Computed values

According to r²SCAN+rVV10, BaCaMgSb2 [Cmc21] (remark: without LO-TO splitting) has a maximum zone-center phonon frequency (no LO-TO splitting) of 262 cm⁻¹.
At the r²SCAN+rVV10 level, CsC4O3SF9 [P21] (remark: without LO-TO splitting) shows a maximum zone-center phonon frequency (no LO-TO splitting) of 1337 cm⁻¹.
At the r²SCAN+U level, Y2CoPdO6 [P21/c] (remark: without LO-TO splitting) shows a maximum zone-center phonon frequency (no LO-TO splitting) of 591 cm⁻¹.
According to r2SCAN meta-GGA, x-C2S (remark: without LO-TO splitting) has a maximum zone-center phonon frequency (no LO-TO splitting) of 996 cm⁻¹.
At the r2SCAN meta-GGA level, CaLaCuSeS2 [Cmcm] (remark: without LO-TO splitting) shows a maximum zone-center phonon frequency (no LO-TO splitting) of 284 cm⁻¹.
At the r²SCAN+rVV10 level, SrAu2Se2 [I41/amd] (remark: without LO-TO splitting) shows a maximum zone-center phonon frequency (no LO-TO splitting) of 244 cm⁻¹.
At the r2SCAN meta-GGA level, DyCu4Al8 [I4/mmm] (remark: without LO-TO splitting) shows a maximum zone-center phonon frequency (no LO-TO splitting) of 390 cm⁻¹.
At the r2SCAN meta-GGA level, Ba2Zn2B6O13 [P-1] (remark: without LO-TO splitting) shows a maximum zone-center phonon frequency (no LO-TO splitting) of 1445 cm⁻¹.
According to r2SCAN meta-GGA, β-silver vanadium trioxide [Cm] (remark: without LO-TO splitting) has a maximum zone-center phonon frequency (no LO-TO splitting) of 904 cm⁻¹. In experiments on it, the highest zone-centre phonon is 947 cm⁻¹ (powder, 295 K, Raman spectroscopy).
At the r2SCAN meta-GGA level, Gd3Ga5O12 [Ia-3d] (remark: without LO-TO splitting) shows a maximum zone-center phonon frequency (no LO-TO splitting) of 735 cm⁻¹. In the lab, it shows a highest zone-centre phonon of 740.4 cm⁻¹ (295 K, Raman).
At the r2SCAN meta-GGA level, Ti5AlSb2 [I4/mcm] (remark: without LO-TO splitting) shows a maximum zone-center phonon frequency (no LO-TO splitting) of 442 cm⁻¹.
According to r2SCAN meta-GGA, AgCu2PS4 [I-42m] (remark: without LO-TO splitting) has a maximum zone-center phonon frequency (no LO-TO splitting) of 476 cm⁻¹.